Calculated properties

tetragonal YIn4N5 [I4/m], biaxial ε∥ = +0.75%, (001) plane; r2SCAN; orientationally averaged effective hole mass (harmonic average): 0.562 m0; strain energy: 1.288 meV atom⁻¹; ⟨σ∥⟩ (tension positive): 2.293 GPa
cubic ordered Na0.75Rb0.25F [Pm-3m]; LDA (remark: doubtful: it includes the strain energy of another functional's geometry); E_form: -2.7 eV per atom
monoclinic Rb2NiP2O7 [Cm]; PBE+U; cell parameter a: 10.11 Å; unit-cell parameter b: 5.477 Å; c-axis lattice parameter: 6.924 Å; angle between the a and c axes of the conventional cell: 113.3 deg
rock-salt NaBr [Fm-3m], +2.4% biaxial strain in the (001) plane; PBE; strain energy: 3.109 meV atom⁻¹; ⟨σ∥⟩ (tension positive): 0.908 GPa
tetragonal HgPtP [P4/nmm], at 1.5 gigapascals; PBE; atomic volume: 18 Å³/atom
tetragonal Fe2CoNi [P4/mmm]; LDA; total magnetic moment per atom: 1.3 Bohr magnetons per atom
rhombohedral In3ScO6 [R3]; SevenNet-0 (machine-learned potential); stiffness matrix element C44: 56.28 GPa; Poisson's ratio (Hill): 0.338; longitudinal wave speed cL in a polycrystal: 6.096 km s⁻¹; transverse acoustic velocity vT in polycrystalline form: 3.014 km s⁻¹; Debye temperature from elastic wave velocities: 428.7 K
tetragonal ordered CuIn0.5Al0.5S2 [I-4], constrained to the Cu2InAlSe4 lattice; r2SCAN; calculated band gap: 0.6 eV
galena (PbS), at 4 gigapascals; WC; atomic volume: 25 Å³/atom [measured: PbS (Fm-3m) at ambient pressure: volume = 26.06 Å³/atom (250 K, diffraction)]
double perovskite Ba2CoMoO6; PBEsol; DOS near EF (about ±0.2 eV): 0.430 states/eV per atom; spin polarization P close to the Fermi level: -99.47 %; maximum local spin moment: 2.586 μB [measured: ordered moment = 2 μB (for Co, 4 K, neutron diffraction)]
orthorhombic B3Sb2As [Imm2], biaxial ε∥ = +1.5%, (001) plane; PBEsol; lowest zone-center optical phonon frequency (negative if imaginary): 123.3 1/cm
trigonal ZnS [P3m1], +6.75% shear, axes [1-100] and [11-20]; PBE; avg. NN distance rNN: 2.343 Å; minimum first-shell coordination distance d_min of Zn: 2.341 Å; longest Zn bond length in the first coordination shell: 2.380 Å
trigonal PdCu7In4 [P-3m1]; PET-OMat-S (machine-learned potential); stiffness matrix element C11: 155.0 GPa; stiffness matrix element C12: 98.27 GPa; stiffness matrix element C13: 71.36 GPa; stiffness matrix element C33: 160.8 GPa; stiffness matrix element C44: 5.09 GPa
Gd4IrNi6Si6 [Im-3m]; PBE+U; E_form: -0.7 eV per atom
rhombohedral Fe5Ni [R-3m], biaxial ε∥ = -1.6%, (11-20) plane; MACE-MPA-0 (machine-learned potential); strain energy: 0.689 meV atom⁻¹; ⟨σ∥⟩ (tension positive): -0.647 GPa
WSeTe, 2D form, uniaxial ε = +0.75% along the shortest lattice translation; LDA (remark: doubtful); ionization potential (IP): 5.6 eV